{"formula": "Zr3Mo13", "sg": "Amm2, No. 38", "xc": "r²SCAN", "energy of formation [eV per atom]": 0.02}
{"formula": "Sr4Sn3O10", "sg": "I4/mmm, No. 139", "case": "biaxial ε∥ = +2.4%, (100) plane", "xc": "rigid-ion Morse (force field)", "energy relative to the unstrained cell [meV/atom]": 12.98, "mean in-plane stress, positive in tension [GPa]": 5.829}
{"formula": "Mn5Co3Ni6", "sg": "Cm, No. 8", "xc": "PET-OMat-S (machine-learned potential)", "lowest optical phonon at the zone centre (negative if imaginary) [cm⁻¹]": 97.74}
{"formula": "ordered Si0.25Ge0.75", "sg": "P3m1, No. 156", "case": "biaxial ε∥ = -1.5%, (0001) plane", "xc": "HSEsol", "calculated smallest direct gap [eV]": 0.981}
{"formula": "Sc3Cd2In", "sg": "P4/mmm, No. 123", "case": "biaxial ε∥ = -1.2%, (100) plane", "xc": "BEEF-vdW", "density of states within about 0.2 eV of the Fermi level [states/eV per atom]": 1.052, "energy relative to the unstrained cell [meV/atom]": 0.996, "mean in-plane stress, positive in tension [GPa]": -0.553}
{"formula": "NiPbH6", "sg": "R-3m, No. 166", "xc": "PBEsol", "energy of formation [eV per atom]": 0.14}
{"formula": "K2SrPbI6", "sg": "Fm-3m, No. 225", "case": "at the lattice parameters of K2CaPbI6", "xc": "HSE06", "calculated smallest direct gap [eV]": 3.915, "hole mass (harmonic mean over directions) [m_e]": 0.756}
{"formula": "ZrPt3Se6Te2", "sg": "P3m1, No. 156", "xc": "r2SCAN+D3(BJ)", "energy of formation [eV per atom]": -0.71}
{"formula": "Ne", "sg": "P63/mmc, No. 194", "case": "pressurized to 1.5 GPa", "xc": "HSE06+D3", "calculated band gap [eV]": 15.08, "expt.": "Ne (Fm-3m) at ambient pressure: band gap = 21.7 eV (exciton series limit in absorption and reflection)"}
{"formula": "Hf3Pb", "sg": "Pm-3m", "xc": "PET-OMat-S (machine-learned potential)", "energy of formation [eV per atom]": 0.00}
{"formula": "C11H7AuIN", "sg": "P-1, No. 2", "xc": "rVV10", "volume [Å³ per atom]": 12.7, "expt.": "volume = 13.35 Å³/atom (296 K, diffraction)"}
{"formula": "rhombohedral LaCuO3", "case": "uniaxially strained by -2% along [0001]", "xc": "PBEsol+DMFT", "largest lasting moment of a d shell in the paramagnet [μB]": 0.114, "largest instantaneous moment of a d shell [μB]": 0.940, "mass enhancement of the quasiparticles": 1.320}
{"formula": "BeHgSiSe4", "sg": "I-4", "case": "on the lattice of BeHgGeSe4", "xc": "revM11", "calculated band gap [eV]": 6.40}
{"formula": "Mg2CdBN3", "sg": "P63/mmc, No. 194", "case": "at the lattice parameters of Mg2ZnBN3", "xc": "HSE06", "calculated smallest direct gap [eV]": 0.499}
{"formula": "NiGeO3", "sg": "R32", "xc": "rigid-ion Morse (force field)", "elastic constant C44 [GPa]": 92.20, "Poisson's ratio (Hill average)": 0.290, "longitudinal speed of sound in a polycrystal [km/s]": 7.482, "transverse speed of sound in a polycrystal [km/s]": 4.067, "elastic Debye temperature [K]": 634.4}
{"formula": "Pd5AuBi4", "sg": "Immm", "case": "at 8 GPa", "xc": "r²SCAN", "volume [Å³ per atom]": 20.0}